Relaxed structures from a DFT study of Co on W's site in WS2 (P63/mmc)

They can include metastable forms and reference structures, such as a clean host or a free molecule. Learned potentials proposed many of the starting structures, and made any amorphous part.

A periodic cell (CoS36W17, charge +1), relaxed in HSE06 with forces of up to 0.18 eV/Å left:
54
Lattice="9.5115 0 0 4.7557 8.2372 0 0 0 12.4942" pbc="T T T"
S 1.624 0.853 1.494
S 7.938 0.882 1.497
S 4.771 6.346 1.532
S 4.775 0.908 1.552
S 3.121 3.659 1.611
S 6.414 3.67 1.619
S 7.968 6.372 1.569
S 11.082 6.37 1.58
S 9.505 3.541 1.787
Co 9.532 1.496 2.847
W 3.17 1.793 3.095
W 6.361 1.805 3.093
W 4.761 4.542 3.123
W 6.348 7.304 3.06
W 9.525 7.335 3.123
W 12.702 7.316 3.063
W 7.955 4.65 3.241
W 11.064 4.613 3.213
S 1.495 0.975 4.514
S 8.072 1.007 4.495
S 4.774 0.927 4.647
S 4.766 6.415 4.632
S 3.159 3.637 4.681
S 6.362 3.637 4.688
S 7.909 6.521 4.7
S 11.148 6.501 4.677
S 9.498 3.944 4.87
S 3.166 1.828 7.815
S 6.339 1.827 7.816
S 9.508 1.829 7.817
S 4.753 4.575 7.817
S 7.919 4.577 7.817
S 11.095 4.577 7.816
S 6.336 7.324 7.817
S 9.508 7.324 7.816
S 12.681 7.324 7.817
W 1.586 0.92 9.366
W 4.757 0.92 9.364
W 7.929 0.92 9.366
W 3.171 3.664 9.363
W 6.342 3.664 9.364
W 9.512 3.667 9.36
W 4.757 6.411 9.364
W 7.927 6.411 9.363
W 11.098 6.411 9.362
S 3.168 1.832 10.911
S 6.337 1.831 10.912
S 9.508 1.834 10.911
S 4.751 4.573 10.911
S 7.925 4.575 10.91
S 11.091 4.576 10.91
S 6.339 7.32 10.911
S 9.508 7.32 10.91
S 12.677 7.32 10.91

A periodic cell (CoS36W17, charge -3, net moment 4 μB), relaxed in HSE06 with forces of up to 0.14 eV/Å left:
54
Lattice="9.5115 0 0 4.7557 8.2372 0 0 0 12.4942" pbc="T T T"
S 11.089 6.423 1.544
S 1.585 0.894 1.596
S 4.752 0.914 1.556
S 7.928 0.899 1.603
S 3.163 3.655 1.584
S 6.359 3.656 1.584
S 9.511 3.729 1.571
S 4.763 6.398 1.582
S 7.935 6.425 1.564
W 3.192 1.816 3.121
W 6.299 1.814 3.118
Co 9.514 1.917 3.121
W 4.758 4.567 3.12
W 7.934 4.623 3.118
W 11.1 4.627 3.118
W 6.36 7.278 3.123
W 9.512 7.325 3.119
W 12.654 7.257 3.12
S 7.93 0.897 4.634
S 1.593 0.89 4.654
S 4.755 0.912 4.683
S 3.162 3.656 4.656
S 6.361 3.655 4.652
S 9.511 3.724 4.664
S 4.761 6.397 4.661
S 7.938 6.421 4.677
S 11.09 6.421 4.695
S 3.169 1.829 7.814
S 6.343 1.827 7.813
S 9.511 1.831 7.814
S 4.756 4.575 7.816
S 7.927 4.574 7.816
S 11.096 4.575 7.814
S 6.34 7.322 7.815
S 9.511 7.323 7.816
S 12.682 7.324 7.812
W 1.59 0.917 9.367
W 4.76 0.92 9.367
W 7.931 0.918 9.367
W 3.173 3.661 9.367
W 6.346 3.66 9.368
W 9.516 3.665 9.369
W 4.758 6.411 9.367
W 7.928 6.409 9.368
W 11.104 6.409 9.367
S 3.169 1.828 10.921
S 6.344 1.826 10.923
S 9.512 1.829 10.921
S 4.756 4.574 10.918
S 7.926 4.574 10.919
S 11.098 4.575 10.92
S 6.34 7.322 10.92
S 9.514 7.321 10.919
S 12.682 7.322 10.922

A periodic cell (CoS36W17, charge -2, net moment 1 μB), relaxed in HSE06 with forces of up to 0.16 eV/Å left:
54
Lattice="9.5115 0 0 4.7557 8.2372 0 0 0 12.4942" pbc="T T T"
S 1.691 0.819 1.492
S 4.783 0.878 1.534
S 7.902 0.9 1.536
S 3.11 3.659 1.614
S 6.334 3.693 1.599
S 7.979 6.311 1.593
S 11.07 6.339 1.59
S 4.751 6.383 1.561
S 9.486 3.391 1.883
Co 9.585 1.277 2.882
W 3.22 1.79 3.096
W 6.283 1.868 3.104
W 4.726 4.569 3.131
W 6.397 7.29 3.074
W 9.523 7.299 3.134
W 12.65 7.318 3.085
W 7.873 4.561 3.23
W 11.059 4.582 3.223
S 1.539 0.94 4.515
S 8.063 1.039 4.474
S 4.757 6.442 4.631
S 4.772 0.894 4.684
S 3.154 3.626 4.681
S 6.279 3.658 4.707
S 7.916 6.449 4.697
S 11.125 6.461 4.698
S 9.482 3.824 4.86
S 3.17 1.82 7.818
S 6.343 1.821 7.817
S 9.511 1.82 7.815
S 4.754 4.569 7.817
S 7.925 4.566 7.814
S 11.096 4.567 7.813
S 6.339 7.314 7.818
S 9.513 7.313 7.817
S 12.683 7.316 7.817
W 1.588 0.91 9.369
W 4.761 0.91 9.368
W 7.932 0.911 9.369
W 3.172 3.656 9.367
W 6.345 3.656 9.367
W 9.515 3.655 9.362
W 4.759 6.402 9.368
W 7.93 6.399 9.365
W 11.102 6.399 9.366
S 3.171 1.822 10.916
S 6.342 1.822 10.918
S 9.512 1.823 10.919
S 4.754 4.566 10.917
S 7.929 4.564 10.917
S 11.093 4.564 10.917
S 6.343 7.31 10.916
S 9.512 7.309 10.915
S 12.681 7.312 10.918

A periodic cell (CoS36W17, charge -2, net moment 3 μB), relaxed in HSE06:
54
Lattice="9.5115 0 0 4.7557 8.2372 0 0 0 12.4942" pbc="T T T"
S 1.628 0.845 1.522
S 7.9 0.865 1.534
S 4.76 0.892 1.552
S 3.126 3.659 1.609
S 6.377 3.665 1.611
S 4.76 6.351 1.566
S 7.953 6.362 1.591
S 11.068 6.37 1.572
S 9.505 3.577 1.77
Co 9.505 1.417 2.94
W 3.189 1.806 3.106
W 6.305 1.817 3.112
W 4.747 4.545 3.135
W 6.355 7.269 3.095
W 9.511 7.314 3.134
W 12.662 7.264 3.091
W 7.933 4.599 3.208
W 11.073 4.61 3.201
S 1.496 0.949 4.534
S 8.012 0.956 4.537
S 4.755 0.904 4.68
S 3.159 3.63 4.684
S 6.338 3.635 4.689
S 4.757 6.392 4.652
S 7.909 6.463 4.694
S 11.116 6.467 4.706
S 9.506 3.842 4.826
S 3.168 1.823 7.82
S 6.342 1.823 7.82
S 9.51 1.824 7.819
S 4.754 4.569 7.82
S 7.924 4.57 7.817
S 11.096 4.57 7.817
S 6.338 7.317 7.821
S 9.511 7.316 7.82
S 12.682 7.317 7.82
W 1.587 0.913 9.372
W 4.759 0.912 9.37
W 7.931 0.913 9.372
W 3.172 3.658 9.37
W 6.345 3.658 9.371
W 9.514 3.659 9.367
W 4.758 6.403 9.371
W 7.929 6.402 9.37
W 11.101 6.402 9.369
S 3.17 1.824 10.921
S 6.341 1.824 10.921
S 9.511 1.827 10.922
S 4.754 4.567 10.921
S 7.927 4.567 10.921
S 11.093 4.568 10.921
S 6.34 7.313 10.92
S 9.511 7.313 10.919
S 12.681 7.314 10.921

A periodic cell (CoS36W17, net moment 1 μB), relaxed in HSE06 with forces of up to 0.17 eV/Å left:
54
Lattice="9.5115 0 0 4.7557 8.2372 0 0 0 12.4942" pbc="T T T"
S 1.669 0.793 1.478
S 7.946 0.895 1.532
S 4.746 6.347 1.548
S 4.776 0.886 1.561
S 3.09 3.64 1.619
S 6.352 3.665 1.613
S 7.973 6.327 1.579
S 11.077 6.352 1.591
S 9.483 3.478 1.824
Co 9.62 1.402 2.873
W 3.158 1.764 3.095
W 6.327 1.832 3.106
W 4.722 4.542 3.131
W 6.37 7.269 3.067
W 9.521 7.304 3.131
W 12.68 7.315 3.079
W 7.9 4.594 3.234
W 11.03 4.589 3.226
S 1.524 0.908 4.53
S 8.084 1.027 4.488
S 4.752 6.413 4.635
S 4.763 0.902 4.653
S 3.131 3.611 4.683
S 6.302 3.635 4.703
S 7.909 6.468 4.704
S 11.135 6.478 4.687
S 9.483 3.886 4.867
S 3.168 1.817 7.821
S 6.342 1.817 7.821
S 9.511 1.818 7.822
S 4.753 4.565 7.822
S 7.922 4.565 7.822
S 11.097 4.566 7.82
S 6.338 7.312 7.823
S 9.511 7.311 7.822
S 12.682 7.313 7.822
W 1.588 0.908 9.372
W 4.76 0.908 9.369
W 7.931 0.909 9.372
W 3.173 3.653 9.369
W 6.344 3.653 9.37
W 9.515 3.654 9.366
W 4.758 6.399 9.37
W 7.93 6.398 9.368
W 11.101 6.399 9.369
S 3.171 1.82 10.917
S 6.34 1.819 10.918
S 9.511 1.822 10.918
S 4.753 4.563 10.917
S 7.927 4.562 10.917
S 11.093 4.563 10.918
S 6.341 7.307 10.916
S 9.511 7.309 10.916
S 12.68 7.309 10.918

A periodic cell (CoS36W17, charge -2, net moment 5 μB), relaxed in DD-RSH-CAM:
54
Lattice="9.5115 0 0 4.7557 8.2372 0 0 0 12.4942" pbc="T T T"
S 1.635 0.866 1.573
S 4.769 0.889 1.554
S 7.91 0.892 1.588
S 3.134 3.626 1.597
S 6.339 3.645 1.586
S 9.507 3.719 1.567
S 4.753 6.389 1.586
S 7.932 6.401 1.558
S 11.091 6.416 1.557
W 3.208 1.759 3.125
W 6.304 1.801 3.124
Co 9.527 1.824 3.123
W 4.739 4.549 3.124
W 7.902 4.608 3.122
W 11.067 4.623 3.122
W 6.363 7.26 3.125
W 9.511 7.309 3.124
W 12.657 7.28 3.125
S 1.639 0.864 4.678
S 4.77 0.887 4.695
S 7.911 0.89 4.661
S 3.133 3.627 4.65
S 6.34 3.645 4.66
S 9.507 3.713 4.676
S 4.752 6.388 4.664
S 7.934 6.398 4.69
S 11.091 6.413 4.691
S 3.168 1.815 7.818
S 6.34 1.815 7.818
S 9.51 1.817 7.817
S 4.753 4.561 7.819
S 7.925 4.56 7.819
S 11.093 4.561 7.818
S 6.338 7.308 7.819
S 9.51 7.308 7.82
S 12.68 7.309 7.817
W 1.588 0.905 9.37
W 4.758 0.906 9.371
W 7.93 0.905 9.37
W 3.172 3.649 9.37
W 6.343 3.649 9.37
W 9.514 3.65 9.371
W 4.757 6.396 9.37
W 7.928 6.395 9.37
W 11.101 6.395 9.37
S 3.167 1.814 10.923
S 6.341 1.814 10.924
S 9.51 1.815 10.924
S 4.753 4.56 10.922
S 7.924 4.56 10.922
S 11.095 4.561 10.923
S 6.338 7.308 10.922
S 9.511 7.307 10.921
S 12.68 7.308 10.923

A periodic cell (CoS36W17, charge -3), relaxed in DD-RSH-CAM with forces of up to 0.14 eV/Å left:
54
Lattice="9.5115 0 0 4.7557 8.2372 0 0 0 12.4942" pbc="T T T"
S 1.673 0.878 1.496
S 4.765 0.896 1.51
S 7.856 0.889 1.5
S 3.143 3.695 1.591
S 6.355 3.709 1.588
S 7.967 6.34 1.587
S 11.06 6.348 1.569
S 4.765 6.407 1.553
S 9.504 3.409 1.873
Co 9.517 1.315 2.872
W 3.246 1.851 3.09
W 6.257 1.866 3.09
W 4.746 4.595 3.12
W 6.386 7.319 3.075
W 9.516 7.317 3.125
W 12.637 7.305 3.075
W 7.895 4.583 3.215
W 11.103 4.601 3.207
S 1.52 1.003 4.504
S 8.007 1.018 4.489
S 4.762 6.457 4.63
S 4.764 0.912 4.689
S 3.187 3.662 4.68
S 6.3 3.67 4.688
S 7.915 6.468 4.686
S 11.116 6.467 4.698
S 9.501 3.81 4.842
S 3.171 1.839 7.8
S 6.342 1.839 7.8
S 9.51 1.838 7.795
S 4.755 4.588 7.798
S 7.927 4.584 7.793
S 11.095 4.585 7.792
S 6.338 7.333 7.802
S 9.513 7.332 7.799
S 12.683 7.334 7.799
W 9.516 3.673 9.348
W 1.588 0.93 9.354
W 4.761 0.929 9.355
W 7.932 0.929 9.355
W 3.172 3.676 9.353
W 6.345 3.674 9.353
W 4.759 6.42 9.354
W 7.931 6.416 9.351
W 11.101 6.417 9.351
S 3.171 1.841 10.906
S 6.343 1.841 10.909
S 9.512 1.84 10.909
S 4.755 4.584 10.907
S 7.929 4.581 10.905
S 11.092 4.583 10.907
S 6.343 7.33 10.905
S 9.512 7.327 10.905
S 12.681 7.33 10.908

A periodic cell (CoS36W17, charge -3, net moment 2 μB), relaxed in DD-RSH-CAM with forces of up to 0.16 eV/Å left:
54
Lattice="9.5115 0 0 4.7557 8.2372 0 0 0 12.4942" pbc="T T T"
S 4.756 0.905 1.533
S 9.496 3.738 1.541
S 7.942 6.417 1.542
S 11.084 6.411 1.537
S 1.643 0.866 1.561
S 7.888 0.895 1.585
S 3.165 3.659 1.566
S 6.341 3.663 1.565
S 4.758 6.43 1.584
W 3.216 1.815 3.109
W 6.27 1.824 3.108
Co 9.564 1.832 3.09
W 4.751 4.579 3.108
W 7.907 4.626 3.099
W 11.1 4.614 3.101
W 6.397 7.286 3.117
W 9.508 7.316 3.109
W 12.623 7.272 3.116
S 7.878 0.891 4.647
S 3.16 3.661 4.646
S 6.347 3.665 4.643
S 9.494 3.696 4.63
S 4.757 6.422 4.648
S 1.656 0.865 4.669
S 4.756 0.904 4.684
S 7.949 6.404 4.675
S 11.078 6.399 4.682
S 3.17 1.83 7.804
S 6.341 1.827 7.801
S 9.511 1.831 7.802
S 4.756 4.576 7.803
S 7.925 4.574 7.805
S 11.095 4.575 7.804
S 6.338 7.321 7.804
S 9.512 7.323 7.803
S 12.679 7.325 7.8
W 1.588 0.918 9.356
W 4.76 0.919 9.358
W 7.93 0.919 9.357
W 3.174 3.664 9.358
W 6.343 3.66 9.358
W 9.515 3.664 9.36
W 4.756 6.411 9.357
W 7.929 6.41 9.358
W 11.101 6.41 9.357
S 3.169 1.828 10.913
S 6.343 1.826 10.916
S 9.512 1.829 10.914
S 4.756 4.576 10.912
S 7.924 4.574 10.911
S 11.096 4.575 10.912
S 6.339 7.322 10.911
S 9.513 7.321 10.912
S 12.68 7.324 10.913

A periodic cell (CoS36W17, charge -1, net moment 2 μB), relaxed in DD-RSH-CAM with forces of up to 0.20 eV/Å left:
54
Lattice="9.5115 0 0 4.7557 8.2372 0 0 0 12.4942" pbc="T T T"
S 1.688 0.831 1.498
S 7.832 0.85 1.495
S 4.756 0.88 1.546
S 3.125 3.652 1.626
S 6.378 3.66 1.624
S 11.061 6.346 1.587
S 4.756 6.371 1.561
S 7.967 6.352 1.574
S 9.491 3.596 1.742
Co 9.513 1.433 2.912
W 3.212 1.785 3.113
W 6.288 1.795 3.11
W 4.747 4.559 3.139
W 6.382 7.276 3.083
W 9.508 7.309 3.137
W 12.65 7.282 3.083
W 7.925 4.623 3.218
W 11.07 4.598 3.217
S 7.972 0.972 4.543
S 1.553 0.947 4.551
S 4.755 6.427 4.642
S 4.761 0.891 4.691
S 3.164 3.63 4.693
S 6.338 3.633 4.695
S 7.914 6.467 4.716
S 11.116 6.46 4.699
S 9.497 3.86 4.837
S 3.167 1.822 7.821
S 6.341 1.822 7.821
S 9.51 1.823 7.82
S 4.754 4.569 7.82
S 7.923 4.569 7.819
S 11.096 4.569 7.818
S 6.338 7.317 7.821
S 9.511 7.315 7.822
S 12.681 7.317 7.82
W 1.587 0.913 9.373
W 4.758 0.913 9.371
W 7.93 0.913 9.373
W 3.172 3.658 9.37
W 6.344 3.658 9.371
W 9.515 3.659 9.368
W 4.758 6.404 9.37
W 7.928 6.402 9.37
W 11.101 6.402 9.37
S 3.17 1.824 10.921
S 6.339 1.823 10.921
S 9.51 1.826 10.923
S 4.753 4.567 10.921
S 7.926 4.566 10.921
S 11.093 4.567 10.922
S 6.34 7.312 10.921
S 9.511 7.313 10.919
S 12.68 7.313 10.921

A periodic cell (CoS36W17, charge -1, net moment 4 μB), relaxed in DD-RSH-CAM with forces of up to 0.38 eV/Å left:
54
Lattice="9.5115 0 0 4.7557 8.2372 0 0 0 12.4942" pbc="T T T"
S 7.943 6.431 1.545
S 1.642 0.878 1.582
S 4.761 0.908 1.558
S 7.888 0.905 1.583
S 3.151 3.651 1.584
S 6.362 3.656 1.587
S 9.495 3.755 1.57
S 4.758 6.409 1.575
S 11.097 6.418 1.569
W 3.198 1.79 3.12
W 6.307 1.802 3.12
Co 9.511 1.789 3.121
W 4.751 4.566 3.12
W 11.085 4.614 3.12
W 7.917 4.656 3.12
W 6.369 7.281 3.119
W 9.51 7.326 3.12
W 12.67 7.297 3.12
S 1.642 0.877 4.657
S 4.762 0.906 4.683
S 7.888 0.903 4.659
S 3.151 3.65 4.656
S 6.362 3.655 4.652
S 9.496 3.754 4.67
S 4.759 6.409 4.664
S 7.943 6.431 4.694
S 11.097 6.417 4.671
S 3.17 1.831 7.817
S 6.341 1.83 7.817
S 9.511 1.832 7.818
S 4.755 4.576 7.818
S 7.926 4.577 7.817
S 11.096 4.576 7.816
S 6.34 7.323 7.818
S 9.512 7.324 7.818
S 12.681 7.323 7.817
W 1.59 0.92 9.367
W 4.76 0.921 9.367
W 7.93 0.92 9.367
W 3.173 3.665 9.367
W 6.346 3.665 9.367
W 9.516 3.667 9.367
W 4.76 6.412 9.367
W 7.931 6.411 9.367
W 11.102 6.411 9.367
S 3.169 1.83 10.918
S 6.341 1.83 10.918
S 9.511 1.832 10.917
S 4.755 4.576 10.917
S 7.926 4.576 10.916
S 11.096 4.577 10.918
S 6.341 7.323 10.917
S 9.513 7.323 10.917
S 12.682 7.323 10.917

A periodic cell (CoS36W17, charge +1), relaxed in DD-RSH-CAM:
54
Lattice="9.5115 0 0 4.7557 8.2372 0 0 0 12.4942" pbc="T T T"
S 1.656 0.853 1.474
S 4.779 0.897 1.547
S 7.909 0.873 1.478
S 4.77 6.343 1.529
S 3.124 3.661 1.617
S 6.416 3.674 1.623
S 7.965 6.372 1.571
S 11.085 6.365 1.582
S 9.502 3.544 1.798
Co 9.533 1.465 2.815
W 3.192 1.791 3.093
W 6.344 1.809 3.091
W 4.761 4.548 3.128
W 6.336 7.303 3.065
W 9.525 7.333 3.128
W 12.71 7.304 3.065
W 11.069 4.621 3.221
W 7.95 4.666 3.256
S 1.517 0.986 4.519
S 8.054 1.016 4.494
S 4.764 6.416 4.644
S 4.778 0.922 4.655
S 3.162 3.638 4.686
S 6.361 3.638 4.698
S 7.903 6.532 4.711
S 11.152 6.503 4.685
S 9.495 3.938 4.864
S 3.166 1.827 7.813
S 6.338 1.827 7.814
S 9.508 1.829 7.815
S 4.753 4.575 7.815
S 7.92 4.577 7.815
S 11.093 4.577 7.813
S 6.336 7.324 7.816
S 9.507 7.324 7.814
S 12.68 7.325 7.814
W 1.586 0.921 9.366
W 4.756 0.92 9.362
W 7.929 0.921 9.365
W 3.172 3.665 9.361
W 6.342 3.664 9.362
W 9.512 3.667 9.359
W 4.757 6.411 9.363
W 7.927 6.411 9.361
W 11.098 6.411 9.36
S 3.168 1.833 10.911
S 6.336 1.832 10.911
S 9.507 1.835 10.911
S 4.75 4.574 10.911
S 7.924 4.576 10.91
S 11.09 4.577 10.91
S 6.338 7.321 10.911
S 9.508 7.321 10.909
S 12.677 7.319 10.909

A periodic cell (CoS36W17, charge -3, net moment 4 μB), relaxed in DD-RSH-CAM with forces of up to 0.11 eV/Å left:
54
Lattice="9.5115 0 0 4.7557 8.2372 0 0 0 12.4942" pbc="T T T"
S 11.088 6.418 1.546
S 1.617 0.878 1.577
S 4.752 0.912 1.55
S 7.895 0.889 1.584
S 3.166 3.657 1.582
S 6.357 3.659 1.583
S 9.505 3.742 1.564
S 4.764 6.411 1.585
S 7.941 6.424 1.557
W 3.204 1.816 3.121
W 6.285 1.814 3.118
Co 9.52 1.884 3.121
W 4.759 4.573 3.12
W 7.928 4.634 3.117
W 11.102 4.625 3.118
W 6.379 7.283 3.123
W 9.51 7.325 3.12
W 12.644 7.265 3.12
S 1.625 0.874 4.67
S 4.755 0.911 4.689
S 7.897 0.886 4.654
S 3.165 3.659 4.657
S 6.359 3.658 4.653
S 9.505 3.737 4.671
S 4.762 6.41 4.659
S 7.944 6.421 4.683
S 11.089 6.415 4.693
S 3.17 1.829 7.813
S 6.342 1.827 7.811
S 9.511 1.831 7.812
S 4.756 4.575 7.814
S 7.926 4.574 7.814
S 11.095 4.576 7.813
S 6.339 7.321 7.814
S 9.511 7.323 7.814
S 12.681 7.325 7.811
W 1.59 0.918 9.366
W 4.761 0.919 9.368
W 7.93 0.919 9.367
W 3.171 3.662 9.367
W 6.346 3.66 9.368
W 9.515 3.666 9.369
W 4.756 6.41 9.367
W 7.928 6.409 9.368
W 11.103 6.411 9.367
S 3.169 1.828 10.923
S 6.343 1.826 10.925
S 9.512 1.829 10.922
S 4.756 4.574 10.92
S 7.925 4.574 10.921
S 11.097 4.576 10.921
S 6.34 7.322 10.921
S 9.513 7.321 10.922
S 12.681 7.324 10.923

A periodic cell (CoS36W17, charge -2, net moment 1 μB), relaxed in DD-RSH-CAM with forces of up to 0.16 eV/Å left:
54
Lattice="9.5115 0 0 4.7557 8.2372 0 0 0 12.4942" pbc="T T T"
S 1.714 0.823 1.502
S 4.769 0.89 1.55
S 7.833 0.859 1.516
S 3.132 3.654 1.611
S 6.349 3.674 1.599
S 7.97 6.341 1.576
S 4.752 6.398 1.574
S 11.066 6.352 1.58
S 9.497 3.594 1.721
Co 9.542 1.418 2.953
W 3.22 1.79 3.114
W 6.292 1.833 3.111
W 4.744 4.569 3.132
W 6.407 7.273 3.093
W 9.515 7.301 3.132
W 12.632 7.286 3.099
W 7.904 4.588 3.192
W 11.067 4.588 3.19
S 1.604 0.902 4.582
S 7.948 0.937 4.582
S 4.756 6.435 4.642
S 4.776 0.896 4.688
S 3.162 3.635 4.682
S 6.316 3.648 4.691
S 7.929 6.43 4.702
S 11.102 6.431 4.696
S 9.495 3.795 4.793
S 3.17 1.817 7.815
S 6.343 1.817 7.815
S 9.512 1.817 7.814
S 4.755 4.565 7.815
S 7.927 4.564 7.812
S 11.095 4.564 7.811
S 6.34 7.311 7.816
S 9.513 7.311 7.816
S 12.682 7.312 7.814
W 1.59 0.907 9.37
W 4.761 0.908 9.368
W 7.932 0.908 9.369
W 3.173 3.653 9.366
W 6.346 3.653 9.367
W 9.516 3.653 9.364
W 4.76 6.399 9.367
W 7.93 6.396 9.366
W 11.102 6.396 9.367
S 3.171 1.819 10.92
S 6.341 1.819 10.92
S 9.512 1.82 10.922
S 4.755 4.563 10.918
S 7.929 4.561 10.919
S 11.095 4.562 10.92
S 6.342 7.308 10.919
S 9.512 7.308 10.919
S 12.681 7.309 10.92

A periodic cell (CoS36W17, charge -2, net moment 3 μB), relaxed in DD-RSH-CAM with forces of up to 0.19 eV/Å left:
54
Lattice="9.5115 0 0 4.7557 8.2372 0 0 0 12.4942" pbc="T T T"
S 1.645 0.848 1.579
S 4.745 0.893 1.565
S 7.868 0.869 1.591
S 6.348 3.645 1.585
S 3.171 3.651 1.581
S 9.493 3.717 1.575
S 4.755 6.423 1.596
S 7.945 6.403 1.554
S 11.079 6.385 1.562
W 3.197 1.813 3.125
W 6.282 1.805 3.127
Co 9.547 1.815 3.1
W 4.758 4.571 3.125
W 7.917 4.616 3.12
W 11.103 4.584 3.122
W 6.404 7.274 3.13
W 9.503 7.298 3.125
W 12.622 7.267 3.128
S 1.648 0.849 4.673
S 4.745 0.892 4.686
S 7.867 0.872 4.662
S 6.352 3.646 4.662
S 3.167 3.651 4.667
S 9.492 3.697 4.652
S 4.755 6.419 4.661
S 7.949 6.393 4.696
S 11.078 6.38 4.688
S 3.168 1.816 7.818
S 6.339 1.815 7.818
S 9.509 1.816 7.817
S 4.753 4.562 7.819
S 7.924 4.561 7.819
S 11.093 4.561 7.819
S 6.338 7.308 7.819
S 9.51 7.309 7.819
S 12.679 7.309 7.817
W 1.587 0.904 9.37
W 4.758 0.906 9.371
W 7.929 0.905 9.37
W 3.171 3.649 9.371
W 6.344 3.65 9.371
W 9.513 3.65 9.372
W 4.757 6.397 9.37
W 7.928 6.396 9.37
W 11.1 6.395 9.37
S 3.167 1.814 10.924
S 6.34 1.814 10.924
S 9.509 1.815 10.924
S 4.754 4.562 10.922
S 7.924 4.561 10.923
S 11.095 4.561 10.924
S 6.339 7.307 10.922
S 9.511 7.306 10.922
S 12.679 7.308 10.923

A periodic cell (CoS36W17, net moment 1 μB), relaxed in DD-RSH-CAM with forces of up to 0.25 eV/Å left:
54
Lattice="9.5115 0 0 4.7557 8.2372 0 0 0 12.4942" pbc="T T T"
S 9.496 3.746 1.546
S 7.941 6.402 1.546
S 1.647 0.844 1.567
S 4.76 0.886 1.564
S 7.898 0.877 1.589
S 3.156 3.632 1.583
S 6.35 3.63 1.58
S 4.751 6.406 1.586
S 11.089 6.4 1.56
W 3.193 1.773 3.12
W 6.303 1.783 3.124
Co 9.543 1.794 3.132
W 4.752 4.552 3.12
W 7.926 4.61 3.112
W 11.075 4.593 3.113
W 6.39 7.274 3.123
W 9.512 7.302 3.12
W 12.638 7.279 3.126
S 1.652 0.836 4.681
S 4.757 0.885 4.68
S 7.883 0.865 4.675
S 3.151 3.633 4.652
S 6.356 3.634 4.657
S 9.496 3.719 4.665
S 4.754 6.399 4.661
S 7.944 6.391 4.69
S 11.083 6.388 4.679
S 3.171 1.81 7.819
S 6.341 1.81 7.819
S 9.512 1.811 7.818
S 4.755 4.556 7.82
S 7.926 4.556 7.82
S 11.097 4.556 7.82
S 6.341 7.302 7.82
S 9.512 7.303 7.82
S 12.682 7.303 7.818
W 1.59 0.9 9.369
W 4.761 0.901 9.369
W 7.932 0.9 9.368
W 3.175 3.645 9.369
W 6.346 3.645 9.369
W 9.516 3.646 9.369
W 4.76 6.392 9.369
W 7.93 6.391 9.369
W 11.103 6.391 9.368
S 3.17 1.81 10.919
S 6.342 1.81 10.919
S 9.512 1.811 10.919
S 4.755 4.557 10.918
S 7.926 4.556 10.918
S 11.097 4.557 10.918
S 6.34 7.303 10.918
S 9.512 7.302 10.917
S 12.682 7.303 10.918

A periodic cell (CoS36W17, charge +1, net moment 2 μB), relaxed in HSE06 with forces of up to 0.17 eV/Å left:
54
Lattice="9.5115 0 0 4.7557 8.2372 0 0 0 12.4942" pbc="T T T"
S 1.621 0.892 1.571
S 4.769 0.916 1.57
S 7.912 0.898 1.571
S 6.377 3.65 1.58
S 3.176 3.659 1.576
S 9.507 3.725 1.565
S 4.767 6.421 1.575
S 7.948 6.425 1.55
S 11.104 6.414 1.562
W 3.182 1.803 3.114
W 6.344 1.794 3.12
Co 9.527 1.833 3.121
W 4.769 4.573 3.114
W 7.96 4.621 3.114
W 11.088 4.6 3.111
W 6.386 7.325 3.112
W 9.523 7.327 3.114
W 12.661 7.32 3.109
S 3.174 3.662 4.649
S 4.765 6.421 4.65
S 1.62 0.891 4.656
S 4.766 0.914 4.662
S 7.909 0.897 4.662
S 6.378 3.653 4.651
S 9.509 3.721 4.659
S 7.948 6.424 4.676
S 11.106 6.413 4.661
S 3.168 1.823 7.816
S 6.337 1.822 7.816
S 9.508 1.824 7.815
S 4.753 4.569 7.816
S 7.924 4.57 7.815
S 11.093 4.568 7.814
S 6.338 7.315 7.815
S 9.507 7.316 7.816
S 12.68 7.316 7.814
W 1.587 0.913 9.361
W 4.757 0.913 9.363
W 7.928 0.913 9.361
W 3.172 3.659 9.361
W 6.343 3.658 9.36
W 9.513 3.659 9.36
W 4.757 6.405 9.362
W 7.927 6.404 9.361
W 11.098 6.404 9.359
S 3.165 1.824 10.908
S 6.339 1.824 10.908
S 9.508 1.825 10.907
S 4.753 4.57 10.906
S 7.923 4.571 10.906
S 11.093 4.571 10.906
S 6.338 7.317 10.907
S 9.508 7.314 10.906
S 12.677 7.315 10.906

A periodic cell (CoS36W17, net moment 3 μB), relaxed in HSE06 with forces of up to 0.14 eV/Å left:
54
Lattice="9.5115 0 0 4.7557 8.2372 0 0 0 12.4942" pbc="T T T"
S 7.932 6.409 1.549
S 1.608 0.86 1.589
S 4.766 0.895 1.576
S 7.952 0.903 1.605
S 3.124 3.618 1.593
S 6.348 3.635 1.585
S 9.496 3.736 1.572
S 4.75 6.371 1.576
S 11.098 6.415 1.571
W 3.165 1.751 3.123
W 6.341 1.79 3.124
Co 9.532 1.875 3.124
W 4.734 4.534 3.123
W 7.911 4.618 3.123
W 11.046 4.603 3.123
W 6.35 7.248 3.123
W 9.508 7.31 3.123
W 12.68 7.29 3.123
S 7.953 0.902 4.641
S 1.608 0.86 4.658
S 4.766 0.894 4.671
S 3.123 3.618 4.653
S 6.349 3.635 4.662
S 9.496 3.734 4.674
S 4.75 6.37 4.67
S 7.933 6.408 4.697
S 11.098 6.414 4.675
S 3.169 1.814 7.822
S 6.34 1.814 7.822
S 9.51 1.815 7.822
S 4.753 4.559 7.824
S 7.924 4.56 7.824
S 11.095 4.561 7.822
S 6.339 7.307 7.824
S 9.51 7.307 7.824
S 12.681 7.307 7.822
W 1.588 0.904 9.371
W 4.759 0.905 9.371
W 7.93 0.904 9.371
W 3.172 3.648 9.371
W 6.343 3.648 9.371
W 9.514 3.65 9.371
W 4.758 6.395 9.371
W 7.928 6.395 9.371
W 11.101 6.395 9.371
S 3.168 1.814 10.92
S 6.34 1.814 10.92
S 9.51 1.815 10.92
S 4.753 4.559 10.919
S 7.924 4.56 10.918
S 11.095 4.561 10.919
S 6.339 7.306 10.919
S 9.511 7.307 10.918
S 12.68 7.307 10.919
